DFT results

Task: estimate the PET-MAD-S 1.6+D3(BJ) (machine-learned potential) result for TiSnS₄ (space group No. 164) (ε_biax = +2.4% in the (0001) plane, all other strains zero) (remark: without LO-TO splitting).
Answer: highest Γ-point phonon frequency 369 cm⁻¹

Task: estimate the vdW-DF2 result for ordered Ca₀.₅Sr₀.₅O₂ (space group No. 97) (+3% [001] uniaxial strain, lateral dimensions fixed) (remark: without LO-TO splitting).
Answer: highest Γ-point phonon frequency 722 cm⁻¹

Q: What does PET-OMAD-S (machine-learned potential) give for Hf₃W₃Zn₄ (space group No. 38) (remark: without LO-TO splitting)?
A: The highest Γ-point phonon frequency is 316 cm⁻¹.

Task: estimate the SevenNet-l3i5 (machine-learned potential) result for Hf3Ti5N8 (space group P4mm) (remark: without LO-TO splitting).
Answer: highest Γ-point phonon frequency 567 cm⁻¹

Task: estimate the GGA-PBE result for delafossite CuRhO₂ (biaxially strained by +3.6% in the (0001) plane) (remark: without LO-TO splitting).
Answer: highest Γ-point phonon frequency 663 cm⁻¹

Measurements on ZnS (F-43m) find a highest zone-centre phonon of 277.5 cm⁻¹ (16 K, Raman scattering).
Q: What does GGA-PBEsol give for hexagonal ZnS (remark: without LO-TO splitting)?
A: The highest Γ-point phonon frequency is 337 cm⁻¹.

Task: estimate the PET-OMat-S (machine-learned potential) result for Hf₃TaTi₄Si₈ (space group No. 6) (remark: without LO-TO splitting).
Answer: highest Γ-point phonon frequency 425 cm⁻¹

Q: What does DFT-LDA give for WTiSi2 (space group P-6m2) (remark: without LO-TO splitting)?
A: The highest Γ-point phonon frequency is 432 cm⁻¹.

Task: estimate the GGA-PBEsol result for TaWAs2 (space group Pmm2) (-2.4% biaxial strain in the (100) plane) (remark: without LO-TO splitting).
Answer: highest Γ-point phonon frequency 285 cm⁻¹

Task: estimate the GGA-PBE result for Bi₂PbSnO₆ (space group No. 148) (remark: without LO-TO splitting).
Answer: highest Γ-point phonon frequency 560 cm⁻¹

Task: estimate the r²SCAN result for hcp Cu (space group No. 194) (remark: without LO-TO splitting).
Answer: highest Γ-point phonon frequency 255 cm⁻¹

When unstrained InSe (P-6m2) is measured, the highest zone-centre phonon is 226 cm⁻¹ (Raman scattering).
Q: What does PET-OMAD-S+D3(BJ) (machine-learned potential) give for ε-InSe (biaxially strained by +1.5% in the (0001) plane) (remark: without LO-TO splitting)?
A: The highest Γ-point phonon frequency is 222 cm⁻¹.

Experiment gives Si3N4 (P63/m) at ambient pressure a highest zone-centre phonon of 1047 cm⁻¹ (Raman).
Q: What does GGA-PBE give for willemite-II Si3N4 (space group I-43d) (at 10 GPa) (remark: without LO-TO splitting)?
A: The highest Γ-point phonon frequency is 950 cm⁻¹.

Q: What does MACE-MPA-0 (machine-learned potential) give for BaAl₂TiO₆ (space group No. 123) (remark: without LO-TO splitting)?
A: The highest Γ-point phonon frequency is 895 cm⁻¹.

Task: estimate the GGA-PBEsol result for Cs₂NaBr₃ (space group No. 164) (remark: without LO-TO splitting).
Answer: highest Γ-point phonon frequency 141 cm⁻¹

Task: estimate the r²SCAN result for ScCuOSe (space group Pmm2) (remark: without LO-TO splitting).
Answer: highest Γ-point phonon frequency 437 cm⁻¹

Task: estimate the GGA-PBEsol result for ordered Ga₀.₅Al₀.₅N (space group No. 156) (biaxially strained by -1.5% in the (0001) plane) (remark: without LO-TO splitting).
Answer: highest Γ-point phonon frequency 713 cm⁻¹

Task: estimate the r²SCAN result for TaPbSe₂ (space group No. 187) (-2% [112̄0] uniaxial strain) (remark: without LO-TO splitting).
Answer: highest Γ-point phonon frequency 280 cm⁻¹

Experiment gives CdS (F-43m) a highest zone-centre phonon of 246 cm⁻¹ (film, 4.1 nm, 100 K, in situ resonant Raman).
Q: What does GGA-PBEsol give for wurtzite CdS (space group P63mc) (remark: without LO-TO splitting)?
A: The highest Γ-point phonon frequency is 298 cm⁻¹.

Q: What does PET-OMAD-S (machine-learned potential) give for Sc₃Y₂N₅ (space group No. 139) (remark: without LO-TO splitting)?
A: The highest Γ-point phonon frequency is 644 cm⁻¹.

Q: What does PET-OMat-S (machine-learned potential) give for a sheet of Bi2Te2S (+3.6% uniaxial strain along a shortest lattice vector) (remark: without LO-TO splitting)?
A: The highest Γ-point phonon frequency is 217 cm⁻¹.

As measured, unstrained GaAs (F-43m) has a highest zone-centre phonon of 268.2 cm⁻¹ (far-infrared ellipsometry).
Q: What does GFN1-xTB (tight binding) give for GaAs (space group No. 186) (lattice parameters set to InAs values) (remark: without LO-TO splitting)?
A: The highest Γ-point phonon frequency is 167 cm⁻¹.

Task: estimate the rigid-ion Morse (force field) result for ordered Mg₀.₅Zn₀.₅O (space group No. 160) (remark: without LO-TO splitting).
Answer: highest Γ-point phonon frequency 647 cm⁻¹

Q: What does GGA-PBE give for V₂CN (space group No. 123) (biaxially strained by -1.6% in the (110) plane) (remark: without LO-TO splitting)?
A: The highest Γ-point phonon frequency is 640 cm⁻¹.

Task: estimate the MACE-MPA-0 (machine-learned potential) result for K₂ZrWCl₆ (space group No. 164) (remark: doubtful: it relaxed to a cell whose proportions differ from the given one's by over 8%; without LO-TO splitting).
Answer: highest Γ-point phonon frequency 266 cm⁻¹

Task: estimate the PET-OMat-S (machine-learned potential) result for Cu4GaVO8 (space group I-4m2) (remark: without LO-TO splitting).
Answer: highest Γ-point phonon frequency 736 cm⁻¹

Task: estimate the PET-OMAD-S (machine-learned potential) result for InPb (space group Pm-3m) (remark: without LO-TO splitting).
Answer: highest Γ-point phonon frequency 79 cm⁻¹

Task: estimate the GGA-PBE result for NiP (space group No. 194) (remark: without LO-TO splitting).
Answer: highest Γ-point phonon frequency 316 cm⁻¹

Q: What does PET-MAD-S 1.6 (machine-learned potential) give for TeMoO₆ (space group No. 63) (remark: without LO-TO splitting)?
A: The highest Γ-point phonon frequency is 1008 cm⁻¹.

Q: What does r²SCAN give for ordered CaTi₀.₅Zr₀.₅O₃ (space group No. 123) (remark: without LO-TO splitting)?
A: The highest Γ-point phonon frequency is 870 cm⁻¹.

Q: What does GGA-PBEsol give for Al₃PAs₂ (space group No. 36) (-1.5% [010] uniaxial strain) (remark: without LO-TO splitting)?
A: The highest Γ-point phonon frequency is 426 cm⁻¹.

Q: What does MACE-MPA-0 (machine-learned potential) give for Sr4WFe3O12 (space group P4/mmm) (remark: without LO-TO splitting)?
A: The highest Γ-point phonon frequency is 818 cm⁻¹.